First-principles data

When SnGe3 (tin germanide) in P63mc (+1.5% [0001] uniaxial strain) is calculated with PBE, the average volume per atom is 27.2 Å³ per atom.

When TaNbO5 in C2/m (-1.2% uniaxial strain along [010]) is calculated with SevenNet-l3i5+D3(BJ) (machine-learned potential), the average volume per atom is 14.0 Å³ per atom.

When Pb4SiC3 in P3m1 is calculated with LDA, the average volume per atom is 19.0 Å³ per atom.

We ran PBEsol on Ca2LaCP in P4mm (+1.5% biaxial strain in the (001) plane) and found that its average volume per atom is 24.8 Å³ per atom.

When W3MoO12 (tungsten molybdenum oxide) in P4/mmm is calculated with PBEsol, the average volume per atom is 13.8 Å³ per atom.

In experiments on Sb (R-3m), the volume is 30.21 Å³/atom (299 K, diffraction). We ran r²SCAN on Sb (antimony) in Im-3m and found that its average volume per atom is 26.8 Å³ per atom.

When In3GaSe4 (indium gallium selenide) in P3m1 (-1% [0001] uniaxial strain) is calculated with LDA, the average volume per atom is 27.0 Å³ per atom.

Experiment gives Ge (Fd-3m) a volume of 22.64 Å³/atom (298 K, diffraction). When hexagonal-diamond germanium is calculated with GFN1-xTB (tight binding), the average volume per atom is 24.3 Å³ per atom.

We ran vdW-DF on TiSn2S3Se3 in P3m1 ((0001) in-plane biaxial strain of -0.8%) and found that its average volume per atom is 25.8 Å³ per atom.

We ran GFN1-xTB (tight binding) on In5GaN6 in Pmm2 (+1.5% biaxial strain in the (001) plane) and found that its average volume per atom is 16.7 Å³ per atom.

We ran PET-OMat-S (machine-learned potential) on HfTa3C4 (hafnium tantalum carbide) in C2/m ((100) in-plane biaxial strain of +1%) and found that its average volume per atom is 11.6 Å³ per atom.

We ran PET-OMat-S (machine-learned potential) on BeLa2P2Te in P-6m2 and found that its average volume per atom is 32.1 Å³ per atom.

In experiments on CdTiO3 (R-3), the volume is 11.85 Å³/atom (diffraction). We ran PET-OMAD-S (machine-learned potential) on ilmenite cadmium titanate and found that its average volume per atom is 11.7 Å³ per atom.

Experiment gives Mo3Pt (Pm-3n) a volume of 15.50 Å³/atom (diffraction). We ran EAM (force field) on A15 Mo3Pt in Pm-3n and found that its average volume per atom is 16.0 Å³ per atom.

When MgZnSeTe in Pmm2 ((001) in-plane biaxial strain of +0.5%) is calculated with PET-OMat-S (machine-learned potential), the average volume per atom is 28.7 Å³ per atom.

We ran PBE+D3(BJ) on HfTiSn3S5Se5 in P3m1 (-2.25% biaxial strain in the (0001) plane) and found that its average volume per atom is 22.3 Å³ per atom.